Calculated properties

FeSi (iron monosilicide) in Pm-3m, at 12 GPa; DFT-PBEsol; C44 140.6 GPa; VRH Poisson's ratio 0.292; longitudinal acoustic velocity (polycrystalline average) 8.523 km/s; transverse sound velocity v<sub>t</sub> of the polycrystalline aggregate 4.622 km/s; θ<sub>D</sub> from elastic constants 717.8 K [measured: FeSi (P213) at ambient pressure: Debye temperature 680 K (single crystal, from elastic constants, from measured low-temperature elastic constants)]
W<sub>4</sub>Se<sub>5</sub>Te<sub>3</sub> in P3m1, +1% uniaxial strain along [1-100]; rVV10; energy difference ΔE with respect to the unstrained lattice 1.034 meV atom⁻¹; applied uniaxial stress (σ > 0 for tension) 1.417 GPa
AgAuCd<sub>2</sub>Ga<sub>2</sub>Te<sub>6</sub> in P1; DFT-PBEsol (remark: doubtful: it relaxed to a cell whose proportions differ from the given one's by over 8%); incompressibility 47 GPa
MnNi<sub>7</sub> in Fm-3m; DFT (r2SCAN); unit cell dimension a 7.025 Å; calculated density 8.924 g/cm3; mean nearest-neighbour distance 2.484 Å
SrLaZr<sub>2</sub>O<sub>6</sub> in I-42m, on the lattice of SrLaTi2O6; DFT (r2SCAN); calculated bandgap energy 0.00 eV
PtPbS in Pca21; DFT (r2SCAN); calculated density 11.70 g/cm3; mean nearest-neighbour distance 2.541 Å; unit cell dimension a 6.287 Å; unit-cell parameter b 6.245 Å; c 6.282 Å; mean Pb-site bond distance (CN = 4) 2.722 Å
MgYAl4 in Immm; LDA (VWN); electronic DOS in a window of about ±0.2 eV centered on the Fermi energy 0.369 states/eV per atom
InGaAl2N4 in C2/m, at 12 GPa; DFT-PBEsol; volume per atom 9.2 Å3/atom
NiAl<sub>4</sub>Si in P4/mmm; DFT-PBEsol; lowest Γ-point phonon frequency excluding acoustic modes (imaginary reported as negative) 178.8 1/cm
ZrTiBSe in R3m; PET-OMat-S (machine-learned potential); volume per atom 16.0 Å3/atom
GaB<sub>3</sub>PAs<sub>3</sub> in Cm; DFT (r2SCAN); calculated bandgap energy 0.57 eV
MgZnSeTe in R3m; PET-OMAD-S (machine-learned potential); Hill-averaged shear modulus G<sub>H</sub> 17.03 GPa; polycrystalline Young's modulus (Hill) 45.55 GPa; C11 77.25 GPa; C12 37.49 GPa; C13 28.49 GPa; C33 77.58 GPa
YTi<sub>2</sub>N<sub>3</sub> in P-3m1; DFT (r2SCAN); ρ × λ parallel to the c axis 17.49 10⁻¹⁶ Ω m²
PbSiGe<sub>6</sub> in I-4, +2% biaxial strain in the (001) plane; DFT-PBEsol; electronic DOS in a window of about ±0.2 eV centered on the Fermi energy 0.044 states/eV per atom; energy difference ΔE with respect to the unstrained lattice 6.213 meV atom⁻¹; ⟨σ<sub>∥</sub>⟩ (tension positive) 1.955 GPa
GeC (germanium carbide) in Ama2; hybrid DFT (HSE06); calculated bandgap energy 0.00 eV
Y<sub>6</sub>Ge<sub>3</sub>Se<sub>2</sub>S in C2/m, -0.75% biaxial strain in the (001) plane; DFT (r2SCAN); electronic DOS in a window of about ±0.4 eV centered on the Fermi energy 0.223 states/eV per atom; energy difference ΔE with respect to the unstrained lattice 1.261 meV atom⁻¹; ⟨σ<sub>∥</sub>⟩ (tension positive) -1.044 GPa
In2AlGaP2Sb2 in Pm; DFT (r2SCAN) (remark: without LO-TO splitting); ω<sub>max</sub>(Γ) 362 1/cm
In<sub>5</sub>Al<sub>2</sub>As<sub>4</sub>P<sub>3</sub> in R3m, +2.25% shear strain between [1-100] and [0001]; DFT-PBEsol; lowest Γ-point phonon frequency excluding acoustic modes (imaginary reported as negative) 27.30 1/cm
rutile iridium dioxide, -3.6% biaxial strain in the (110) plane; rev-vdW-DF2; calculated bandgap energy 0.00 eV [measured: unstrained IrO2 (rutile, P42/mnm): band gap 0 eV (metallic, no gap)]
Nb2WCN2 in #38; DFT (r2SCAN) (remark: without LO-TO splitting); ω<sub>max</sub>(Γ) 634 1/cm
IrPt<sub>2</sub>Zn in P4/mmm; DFT-PBEsol; θ<sub>D</sub> from elastic constants 309.7 K
BaSr2W2O9 in R3m; r2SCAN+D3(BJ) (remark: doubtful: it includes the strain energy of another functional's geometry); ΔH<sub>mix</sub> relative to Ba<sub>3</sub>W<sub>2</sub>O<sub>9</sub> (R-3m) and Sr<sub>3</sub>W<sub>2</sub>O<sub>9</sub> (R-3m) 4.154 meV atom⁻¹
zinc-blende ZnTe, +4.5% shear strain between [110] and [001]; DFT (LDA) (remark: doubtful); mean electronic dielectric constant ε<sub>∞</sub> 9.555; n<sub>∞</sub> (orientational average) 3.091 [measured: unstrained ZnTe (F-43m): electronic permittivity 7.28 (300 K); unstrained ZnTe (cubic, point group -43m, F-43m): refractive index 3.06 (single crystal, at 589 nm)]
Y<sub>2</sub>RuZn in P4/mmm; WC; electronic DOS in a window of about ±0.2 eV centered on the Fermi energy 0.694 states/eV per atom